{"formula": "orthorhombic ordered TiGe1.5Si0.5", "sg": "No. 20", "xc": "DFT (PBEsol)", "formation energy [eV/atom]": -0.5}
{"formula": "monoclinic CsBSe3", "sg": "No. 14", "xc": "DFT (r2SCAN)", "net magnetic moment [μB/atom]": 0.0}
{"formula": "orthorhombic IrSiTe (001)", "sg": "No. 61", "xc": "DFT (r2SCAN)", "surface energy [J/m2]": 0.8}
{"formula": "T2-Al2MgC2 (11-20)", "xc": "r2SCAN+rVV10", "semilocal ionisation energy [eV]": 4.77, "semilocal electron affinity [eV]": 2.68}
{"formula": "hexagonal scandium monotelluride", "sg": "No. 194", "xc": "DFT (r2SCAN)", "surface energy of the lowest termination of the easiest face [J/m²]": 0.45, "work function of the lowest termination of the easiest face [eV]": 4.20}
{"formula": "Ga2GeO5", "sg": "P-1", "xc": "hybrid DFT (HSE06)", "calculated least direct gap [eV]": 4.76}
{"formula": "monoclinic V2Zn4O9", "sg": "No. 4", "case": "Bi dopant on a vanadium site (Bi_V)", "xc": "the study of a defect (r2SCAN, against HSE06's band edges)", "defect's formation energy in mid-gap, under the growth that favours it [eV]": 2.70}
{"formula": "orthorhombic Al2Ca2BaSi2", "sg": "No. 71", "xc": "DFT (r2SCAN)", "bulk modulus [GPa]": 49}
{"formula": "trigonal Er3As2Te", "sg": "No. 164", "xc": "r2SCAN+rVV10", "formation energy [eV/atom]": -1.8}
{"formula": "ε-silver vanadium oxide", "experiment": "Ag2V4O11 (C2/m): band gap 2.1 eV (nanostructure, UV-vis absorption)", "xc": "hybrid DFT (HSE06)", "calculated least direct gap [eV]": 2.11, "calculated band gap with spin-orbit coupling [eV]": 1.86}
{"formula": "FePd5As", "sg": "P4/mmm", "xc": "DFT (r2SCAN)", "formation energy [eV/atom]": -0.3}
{"formula": "tetragonal Zr4YN4", "sg": "No. 87", "xc": "DFT (r2SCAN)", "shear modulus [GPa]": 127, "Young's modulus [GPa]": 313}
{"formula": "hexagonal titanium aluminium carbide 312", "sg": "No. 194", "xc": "DFT (PBEsol)", "volume [Å³/atom]": 12}
{"formula": "cubic zirconium pyrovanadate", "sg": "No. 205", "experiment": "density 3.0223 g/cm³ (cubic, ceramic, 300 K, XRD Rietveld refinement)", "xc": "r2SCAN+U", "density [g/cm³]": 2.86, "energy above competing phases [meV/atom]": -33}
{"formula": "triclinic VSc4Zn3Ag8F28", "sg": "No. 2", "xc": "r2SCANh", "calculated least direct gap [eV]": 0.46, "density [g/cm³]": 4.95, "energy above competing phases [meV/atom]": 51}
{"formula": "Pt5Ge2", "sg": "P4/mmm", "case": "(103) surface", "xc": "DFT (r2SCAN)", "remark": "perhaps lowered by a distortion", "surface energy [J/m2]": 1.4}